Computed values

With r²SCAN, we obtain for ordered Mg0.25Cd0.25Zn0.5Te0.75S0.25 (space group Cm, #8) a density of 4.925 g/cm³, a mean distance to the nearest neighbour of 2.536 Å, a lattice constant a of 8.678 Å, a lattice constant b of 8.569 Å, a lattice constant c of 6.188 Å and a β of the conventional cell of 90.27 °. With r²SCANh, we obtain for ordered In0.4Al0.6As0.4Sb0.6 (space group R3m, #160) ((0001) in-plane biaxial strain of -3%) a theoretical band gap of 1.16 eV. Calculations on ordered Mg0.75Zn0.25O (space group Cmmm, #65) ((001) in-plane biaxial strain of +1%) with r²SCAN yield a mean lattice thermal conductivity at 300 K of 17.80 W/(m K) and a mean lattice thermal conductivity at 300 K with a single isotope of each element of 18.46 W/(m K). Calculations on HfCu2P2 (space group P-3m1, #164) with r²SCAN yield a lowest optical phonon at the zone centre (negative if imaginary) of 109.5 cm⁻¹. With GGA-PBEsol, we obtain for ZnCuIrCa (space group R3m, #160) (remark: without LO-TO splitting) a highest zone-center phonon frequency of 251 cm⁻¹. When CoTa2 (I4/mcm) is measured, the volume is 15.49 Å³/atom (diffraction). Calculations on CoTa2 (space group I4/mcm, #140) with GGA-PBEsol yield a volume of 15.1 Å³ per atom. Calculations on CsMgZn3Bi3 (space group Pmm2) with r²SCAN+SOC (remark: doubtful: it includes the strain energy of another functional's geometry) yield a formation energy of -0.17 eV per atom. Calculations on InAuZr4 (space group P2/m, #10) with MACE-MPA-0 (machine-learned potential) yield a volume of 21.9 Å³ per atom. Calculations on chalcopyrite AGSe (space group I-42d, #122) (+1.6% uniaxial strain parallel to [110]) with PET-OMAD-S+D3(BJ) (machine-learned potential) yield a lowest optical phonon at the zone centre (negative if imaginary) of 13.32 cm⁻¹. Calculations on NiHf6Ge2 (space group P-62m, #189) with MS-PBEl yield a volume of 18.7 Å³ per atom. With GGA-PBEsol, we obtain for AlPN2 (space group P-4m2, #115) (remark: without LO-TO splitting) a highest zone-center phonon frequency of 599 cm⁻¹. With DD-r²SCANH, we obtain for TaAlCa2O6 (space group Fm-3m, #225) a theoretical band gap of 6.27 eV.